[WC] TaNbC2 [R-3m], (11-20) surface, 7.9 Å film: work function = 3.79 eV
[RPBE] tetragonal BaPtSi₃(100) surface [I4mm], film 8.8 angstroms in thickness: work function = 3.54 eV
[DFT (PBEsol)] dhcp cobalt(0001) surface, film 6.0 angstroms in thickness: work function = 5.13 eV; vs measured: Co (hcp, P63/mmc): work function 5.1 eV ((0001) face, 300 K, photoemission)
[r2SCAN meta-GGA] trigonal PtSeTe(112̄0) surface [P3m1], film 11.8 angstroms in thickness: work function = 5.07 eV
[DFT (PBEsol)] fcc titanium(111) surface, film 14.2 angstroms in thickness: work function = 4.56 eV; vs measured: Ti (P63/mmc): work function 4.33 eV (approximate)
[DFT (PBE)] Ni3Si [Pm-3m], (111) surface, 8.1 Å film: work function = 4.96 eV
[rev-vdW-DF2] InAlN2 [R-3m], (10-10) surface, 5.4 Å film (remark: doubtful): work function = 4.48 eV
[DFT (PBE)] tetragonal V₃B₂(100) surface [P4/mbm], film 11.5 angstroms in thickness: work function = 4.10 eV
[DFT (PBE)] monoclinic TaMoS₄ [C2/m], 2D slab, 1 monolayer: work function = 5.97 eV
[r2SCAN meta-GGA] tetragonal Ta₂Co(101) surface [I4/mcm], film 3.9 angstroms in thickness: work function = 4.17 eV
[DFT-LDA] hexagonal close-packed yttrium(101̄0) surface, film 9.3 angstroms in thickness: work function = 3.42 eV; vs measured: Y (P63/mmc): work function 3.1 eV (photoelectric measurement)
[DFT (PBEsol)] CoSi₂ (cobalt disilicide), slab cut parallel to the (111) plane, roughly 12 Å in thickness, outermost Si sites occupied by V: work function = 3.48 eV
[DFT (PBE)] MnP-type IrSi [Pnma], (001) surface, 6.3 Å film: work function = 4.89 eV; vs measured: IrSi (Pnma): work function 5.08 eV (photoemission in UHV)
[DFT-LDA] monoclinic Sc₄AlN₅(100) surface [C2/m], film 13.6 angstroms in thickness: work function = 3.42 eV
[r2SCAN meta-GGA] AgCuAl3 [P3m1], (11-20) surface, 8.4 Å film: work function = 4.49 eV
[DFT (PBEsol)] tetragonal RuRhAl₂(110) surface [P4/mmm], film 4.2 angstroms in thickness: work function = 4.85 eV
[DFT (PBEsol)] BeTa2 [I4/mcm], (101) surface, 3.8 Å film: work function = 4.20 eV
[LAK] orthorhombic Sc₂AlN₃(001) surface [Immm], film 4.6 angstroms in thickness: work function = 3.30 eV
[revPBE] WC-type tungsten mononitride(112̄0) surface, film 5.7 angstroms in thickness: work function = 4.13 eV; vs measured: WN (phase not stated): work function 5 eV (capacitor top electrode material)
[DFT (PBE)] Sc2In2AlN5 [C2/m], (100) surface, 13.7 Å film: work function = 4.77 eV
[DFT (PBE)] cubic ReTe₂ (rhenium ditelluride) [Pa3̄], (110) slab, film 6.9 angstroms in thickness: work function = 4.43 eV
[DFT (PBEsol)] monoclinic RuNiGe₂(001) surface [P2₁], film 4.7 angstroms in thickness: work function = 4.79 eV
[AM05] tetragonal RuIrGeSi(110) surface [P4mm], film 10.3 angstroms in thickness: work function = 4.84 eV
[BLYP] BaSi [Cmcm], (100) surface, 7.4 Å film: work function = 1.54 eV